In$_3$YSb$_2$Te$_6$ (space group Cm, monoclinic); optB88-vdW (remark: doubtful: it includes the strain energy of another functional's geometry); formation energy per atom: -0.4 eV/atom
CaInGa$_2$ (space group Cmcm, orthorhombic); SevenNet-0 (machine-learned potential); shear modulus (VRH average): 7.32 GPa; Young's modulus (Voigt–Reuss–Hill average): 20.71 GPa; Poisson's ratio ν$_H$ in the Hill approximation: 0.414; polycrystalline P-wave velocity: 3.070 km s⁻¹; S-wave velocity of the polycrystalline material: 1.173 km s⁻¹; θ$_D$ from elastic constants: 139.4 K
MgScCu$_4$ (space group F-43m, cubic); LAK; density of states within about 0.2 eV of the Fermi energy: 0.480 states/eV per atom
CaZrF$_6$ (space group C2/m, monoclinic); DFT-PBEsol; V/N: 19 Å³ per atom
LiTiPtTl (space group F-43m, cubic); MS-B86bl; calculated E$_g$^dir: 1.435 eV
orthorhombic barium calcium cadmium telluride (BaCaCdTe3) (space group Cmcm, No. 63); SevenNet-l3i5 (machine-learned potential); formation energy per atom: -1.3 eV/atom
In$_4$NP$_2$As (space group R3m, rhombohedral), 6 GPa; DFT-r2SCAN; unit-cell edge length a: 3.948 Å; unit-cell edge length c: 39.26 Å; density ρ: 5.735 g/cm³; mean nearest-neighbour distance: 2.375 Å
HfThF8 (space group I-4m2); PET-MAD-S 1.6 (machine-learned potential); lowest optical phonon frequency at Γ (imaginary shown as negative): 56.03 cm-1
Hf$_3$SSe$_5$ (space group R3, rhombohedral); DFT (LDA); electron effective mass: 0.44 m₀
La6As3P (space group Cm); MACE-MPA-0 (machine-learned potential); formation energy per atom: -1.2 eV/atom
PbGe3 (space group R-3m), on the lattice of SnGe3; DFT-r2SCAN (remark: without LO-TO splitting); ω$_{max}$(Γ): 280 cm-1
SrCuSeF (space group P4/nmm, tetragonal), ε_[110] = -1%, uniaxial; HISS; calculated bandgap: 3.0 eV; vs measured: SrCuSeF (P4/nmm): optical gap 2.8 eV (at an unstated temperature, by optical transmission, on a film)
hexagonal ZnS, ε_[1-100] = +2.25%, uniaxial; DFT-PBEsol; lowest optical phonon frequency at Γ (imaginary shown as negative): 67.67 cm-1; directionally averaged lattice thermal conductivity κ$_L$ at room temperature: 37.73 W/mK; κ$_{lat}$ ⊥ c at room temperature: 38.01 W/mK; phonon thermal conductivity along the c-axis at room temperature: 37.16 W/mK; Tr(κ$_L$)/3 at room temperature with zero isotopic mass variance: 42.26 W/mK; vs measured: ZnS (cubic, F-43m): thermal conductivity 27 W/(m K) (single crystal, undoped); unstrained ZnS (phase not stated): thermal conductivity 0.26 W/(cm K) (300 K); unstrained ZnS (wurtzite, P63mc): thermal conductivity 27 W/(m K) (in the basal plane)
Ni$_2$WCu (space group P4/mmm, tetragonal); PET-OMAD-S (machine-learned potential); lowest optical phonon frequency at Γ (imaginary shown as negative): 127.7 cm-1
LuGe$_2$TaO$_8$ (space group I-4, tetragonal); DFT-PBEsol; V/N: 10 Å³ per atom
CaCd$_2$ZnTe$_4$ (space group I-4, tetragonal); PET-MAD-S 1.6 (machine-learned potential); formation energy per atom: -0.8 eV/atom
AlNbO$_4$ (space group I-4m2, tetragonal); DFT-PBEsol; static k value: 23; vs measured: AlNbO4 (C2/m): static permittivity 12 (ceramic, microwave frequency)
MgRh$_2$PdB (space group P4/mmm, tetragonal); DFT-r2SCAN; formation energy per atom: -0.4 eV/atom
MoRh (space group Cmmm, orthorhombic), constrained to the VRh lattice; DFT-r2SCAN; mean nearest-neighbour distance: 2.470 Å; Mo-site bond length averaged over the 11 nearest neighbours: 2.638 Å
HfSb$_2$ (space group I4/mcm, tetragonal); DFT-HSE06; density of states within about 0.2 eV of the Fermi energy: 0.154 states/eV per atom; shear modulus (VRH average): 52.70 GPa; Young's modulus (Voigt–Reuss–Hill average): 134.3 GPa; elastic stiffness coefficient c$_{11}$: 198.2 GPa; elastic stiffness coefficient c$_{12}$: 55.21 GPa; elastic stiffness coefficient c$_{13}$: 63.52 GPa
B3PAsSb (space group P3m1), -0.75% biaxial strain in the (0001) plane; DFT-HSE06; V/N: 14 Å³ per atom
Al$_2$HfO$_5$ (space group Cmcm, orthorhombic); DFT-PBEsol (remark: doubtful: two programs disagree under PBEsol); static k value: 21
Ti6AuTe2 (space group P-62m); HISS; calculated bandgap: 0.0 eV
CsCoS$_2$ (space group Immm, orthorhombic), ε_[001] = -2.4%, uniaxial; DFT-r2SCAN; magnetic moment: 0.9 μB per atom
ZrTaAlC (space group P-3m1); PET-MAD-S 1.6 (machine-learned potential) (remark: without LO-TO splitting); ω$_{max}$(Γ): 608 cm-1
InAlPSb (space group Pmc2$_1$, orthorhombic); MGGAC; hole eff. mass (directional harmonic avg.): 0.312 m₀
BaLa$_2$ZrO$_6$ (space group R3, rhombohedral); DFT-r2SCAN; formation energy per atom: -3.5 eV/atom
CS$_2$ (space group C2/c, monoclinic); M06-SX; calculated E$_g$^dir: 3.959 eV
HgCN$_2$ (space group P2$_1$/c, monoclinic), biaxial ε$_∥$ = +3%, (010) plane; r2SCAN+rVV10; V/N: 16 Å³ per atom; vs measured: unstrained HgCN2 (P21/c): volume 15.25 Å³/atom (diffraction)
C49 HfSi$_2$ (space group Cmcm, orthorhombic), biaxial ε$_∥$ = +0.5%, (010) plane; DFT-PBEsol; lowest optical phonon frequency at Γ (imaginary shown as negative): 113.3 cm-1
InGa$_3$As$_2$Sb$_2$ (space group Amm2, orthorhombic); DFT-PBEsol; θ$_D$ from elastic constants: 258.7 K
Pd5Zn (space group C2/m); MACE-MPA-0 (machine-learned potential); V/N: 15 Å³ per atom